Calculated properties

Fe5B2 [C2/c] by GGA-PBEsol → net moment 1.3 μB per atom
Ag6Ti2HfMg3 [No. 65], +2% [100] uniaxial strain, lateral dimensions fixed by GGA-PBEsol → net moment 0.2 μB per atom
CoPt7 [No. 225] by HSE (remark: doubtful) → net moment 0.6 μB per atom
NiPt [No. 166], magnetic moments reversed on every other (11-20) plane by BEEF-vdW → net moment 0.0 μB per atom [lab value: NiPt (disordered, Fm-3m): saturation moment per atom 0.25 μB (disordered, vibrating sample magnetometer)]
Zn4Pd3Mn [No. 123], (001) biaxial strain, ε = -1% by r²SCAN → net moment 0.4 μB per atom
Au2Ni7 [No. 162] by DFT-LDA → net moment 0.4 μB per atom
Fe3CrHf4 [No. 123] by WC → net moment 0.2 μB per atom
americium oxychloride, ultrathin sheet by r²SCAN → net moment 2.0 μB per atom
V2NbHfN4 [No. 123] by GGA-PBEsol → net moment 0.1 μB per atom
MnRh3Ga2 [P-3m1], spins up-up-down-down by OFR2 → net moment 0.0 μB per atom
CrGeAl2 [No. 139], shear strain of +1.8% between the [100] and [001] directions by GGA-PBEsol → net moment 0.0 μB per atom
Mn2GeI6 [No. 12] by HISS → net moment 1.1 μB per atom
D019 Co3Mo, -1% uniaxial deformation along [1-100] by DFT-LDA → net moment 0.1 μB per atom
Cu3NiCo [No. 44], at a pressure of 20 GPa by OFR2 → net moment 0.4 μB per atom
Co3CuIn4 [P3m1] by AM05+SOC → net moment 0.6 μB per atom
Ru6TiGe6 [No. 191], lattice fixed to that of TiCo6Ge6 by r²SCAN → net moment 0.1 μB per atom
Cr2YSi2 [No. 139], (001) biaxial strain, ε = +2% by LDA (VWN) → net moment 0.0 μB per atom
Al4Pd2Mn [No. 166] by GGA-PBEsol → net moment 0.3 μB per atom
Fe5Mn [No. 38] by r²SCAN → net moment 2.6 μB per atom
MnCdO3 [No. 140] by optPBE-vdW (remark: not the ground state) → net moment 0.6 μB per atom
trinickel silicide [No. 225], lattice fixed to that of Mn3Si by r²SCAN → net moment 0.0 μB per atom
FeLiI4 [No. 10], magnetic moments reversed on every other (100) plane by HSE (remark: doubtful: a label or description may not fit the structure that was computed) → net moment 0.0 μB per atom
CuS2C2O6F6 [No. 2], -1.5% uniaxial deformation along [010] by PBE0 → net moment 0.1 μB per atom
MoFeCa2O6 [No. 123], lattice fixed to that of Sr2FeMoO6 by GGA-PBEsol → net moment 0.3 μB per atom [lab value: MoFeCa2O6 (P21/c): net moment 0.36 μB/atom (give or take 0.1, with Fe on 4% of the Mo sites, at 5 K, by SQUID magnetometry, on a polycrystal)]